Calculated properties

[DFT (r2SCAN)] VCaNaO4 (space group Cmcm, No. 63): bulk elastic modulus = 80 GPa
[DFT (r2SCAN)] GaCo4Fe2Si (space group R-3m, No. 166): max. atomic moment = 3.00 μ_B, net magnetization = 1.44 T, spin polarization ratio at the Fermi energy (absolute value) = 100 %, energy of the lowest non-ferromagnetic order relative to the ferromagnetic state = 181 meV per magnetic atom
[HSEsol] Ba3GeCl2 (space group Immm, No. 71), non-spin-polarized: cell volume per atom = 35 Å³/atom
[DFT-PBE] Li2TiS3 (space group C2/m): ρ = 2.65 g/cm³, energy above the convex hull of competing phases = -23 meV/atom, atomisation energy per atom = 4.31 eV atom⁻¹
[DFT-PBE] ThCuTlSe3 (space group Cmcm, No. 63): net magnetization = 0.0 μ_B/atom
[HSEsol] CdNaRbTe2 (space group I-4m2, No. 119): E_form = -0.9 eV atom⁻¹
[DFT-PBE] IrF9 (space group P-3m1, No. 164): net magnetization = 0.0 μ_B/atom
[DFT (r2SCAN)] PbLi4O4 (space group P-43m, No. 215): ε_elec from r2SCAN = 3.74
[r2SCAN+rVV10] Sc7NCl12 (space group R-3): ρ = 3.02 g/cm³, atomisation energy per atom = 4.81 eV atom⁻¹, total DOS at the Fermi energy = 0.179 per eV per atom
[spin-polarised G₀W₀@r2SCAN (with PBE+U's spin-orbit coupling added)] elpasolite FeKRb2F6: energy separation between spin-up and spin-down conduction band minima from single-shot GW on r2SCAN with SOC = 1.66 eV, fundamental gap from one-shot GW on top of r2SCAN with SOC included = 6.69 eV, onset of unoccupied d states measured from the conduction band bottom (G0W0+SOC, r2SCAN starting point) = 0.00 eV
[hybrid DFT (HSE06)] Bi2K3Br9 (space group P321, No. 150): calculated VBM–CBM gap = 3.5 eV
[r2SCAN+rVV10] BaTe2O6 (space group Cmcm, No. 63): E_form = -1.6 eV atom⁻¹
[DFT-PBE] Sc3Ru3BP2 (space group P-62m): net magnetization = 0.0 μ_B/atom
[r2SCAN+rVV10] PdCl2 (space group Imma, No. 74): ρ = 4.35 g/cm³, energy above the convex hull of competing phases = 18 meV/atom, atomisation energy per atom = 3.05 eV atom⁻¹; vs lab value: PdCl2 (phase not stated): cohesive energy 2.83 eV per atom (heats of formation); PdCl2 (rhombic, Pnnm): density 4 g/cm³
[r2SCAN+U] VNa2Br2Cl2 (space group Cmmm, No. 65): degree of spin polarisation of a current flowing in the best direction = 0.0 %, largest altermagnetic band splitting = 0.00 eV, average altermagnetic spin splitting = 0.000 eV
[DFT (r2SCAN)] Pt2Hf (space group I4/mmm, No. 139): shear modulus μ = 58 GPa, elastic modulus (E) = 160 GPa
[DFT (r2SCAN)] Ga2Ti (space group Cmmm, No. 65): ρ = 6.72 g/cm³, energy above the convex hull of competing phases = -23 meV/atom, atomisation energy per atom = 3.93 eV atom⁻¹, total DOS at the Fermi energy = 0.36 per eV per atom
[r2SCAN+D4] Ge2H7Cl3 (space group P1): cell volume per atom = 18 Å³/atom
[r2SCAN+rVV10] OsKO3 (space group Fd-3m, No. 227): net magnetization = 0.0 μ_B/atom
[DFT (r2SCAN)] CdPbOCl2 (space group P2_1/m, No. 11): E_form = -1.4 eV atom⁻¹
[PBE0] BeP2O6 (space group Fdd2): E_form = -2.4 eV atom⁻¹
[r2SCAN+D3] CuTi2H2 (space group I4/mmm, No. 139): net magnetization = 0.0 μ_B/atom
[r2SCAN+rVV10] MgSO4 (space group R-3, No. 148): shear modulus μ = 44 GPa, elastic modulus (E) = 102 GPa
[DFT-PBE] Pt4B3 (space group Cm, No. 8): cell volume per atom = 14 Å³/atom
[DFT (r2SCAN)] FeRbBrCl2 (space group I4/mcm, No. 140): max. atomic moment = 3.44 μ_B, net magnetization = 0.00 T, energy of the lowest non-ferromagnetic order relative to the ferromagnetic state = -94.6 meV per magnetic atom
[DFT (r2SCAN)] TlSbSe2 (space group P2_1/m, No. 11): ρ = 6.89 g/cm³, energy above the convex hull of competing phases = -10 meV/atom, atomisation energy per atom = 2.81 eV atom⁻¹
[r2SCAN+rVV10] Na3Si5B37O15 (space group Cm, No. 8): ρ = 2.58 g/cm³, energy above the convex hull of competing phases = 45 meV/atom, atomisation energy per atom = 6.28 eV atom⁻¹
[r2SCAN+rVV10] BiAgOTe (space group P4/nmm, No. 129): E_form = -0.7 eV atom⁻¹
[r2SCAN+rVV10] MgSiSe3 (space group C2/m, No. 12): net magnetization = 0.0 μ_B/atom
[DFT (r2SCAN)] RuCo3Sc2Si4 (space group P-4m2, No. 115): shear modulus μ = 91.5 GPa, elastic modulus (E) = 233 GPa
[HSEsol] NaCl-type SrO: cell volume per atom = 17 Å³/atom; vs lab value: volume 17.01 Å³/atom (diffraction)
[DFT-PBEsol] Ta2Ba3RaO9 (space group P321, No. 150): cell volume per atom = 17 Å³/atom